First-principles data

| Formula | Space group | Functional | Calculated energy gap [eV] | experiment |
|---|---|---|---|---|
| sulvanite-type TaCu3Te4 | - | DD-RSH-CAM with spin-orbit coupling | 1.82 | - |
| α-MnMoO4 | C2/m | r2SCANh | 3.10 | - |
| FeAs2 | Pnnm | hybrid DFT (HSE06) | 1.30 | band gap = 0.22 eV |
| HfMoN2 | P-6m2 | hybrid DFT (HSE06) | 0.00 | - |
| VHfO4 | #12 | r2SCAN+U | 1.43 | - |
| ferroelectric Al2BaO4 | - | hybrid DFT (HSE06) | 5.80 | optical gap = 6.5 eV (roughly, at 10 K, by ultraviolet excitation spectroscopy, on a powder) |
| Pt3Sc5 | #193 | r2SCAN+rVV10 | 0.00 | - |
| ZnSiAsP | I212121 | DD-RSH-CAM with spin-orbit coupling | 1.81 | - |
| TcRb2Br6 | #225 | hybrid DFT (HSE06) | 2.59 | - |
| Li2GaBS4 | I-4 | hybrid DFT (HSE06) | 3.98 | - |
| Sn3BaO4 | #190 | DD-r2SCANH with spin-orbit coupling | 3.12 | - |
| wurtzite-stannite MgCu2SiS4 | - | hybrid DFT (HSE06) | 3.09 | band gap = 3.2 eV (orthorhombic) |
| spinel CdCr2S4 | Fd-3m | hybrid DFT (HSE06) | 1.98 | optical gap = 1.6 eV (spinel, 298 K) |
| HgCu2SiTe4 | #121 | HSE06+D3 | 0.95 | - |
| Li3Sb | P63/mmc | HSE06+D3 | 0.73 | band gap = 1.0 eV (hexagonal, n-type) |
| SiPN3 | #4 | TASK | 5.71 | - |
| Sn3Te4 | R-3m | DFT (r2SCAN) | 0.00 | - |
| ordered CdSnAs1.5P0.5 | #5 | hybrid DFT (HSE06) | 0.50 | - |
| beta-SnB4O7 | - | hybrid DFT (HSE06) | 4.77 | - |
| AcVO4 | P21/c | hybrid DFT (HSE06) | 5.29 | - |
| SnTl2P2S6 | #164 | hybrid DFT (HSE06) | 1.04 | - |
| Sn2CuCoSc2 | #156 | DFT (r2SCAN) | 0.00 | - |
| Cu2CaSiTeSe3 | #8 | hybrid DFT (HSE06) | 2.27 | - |
| CdAsP | Pna21 | TASK | 1.93 | - |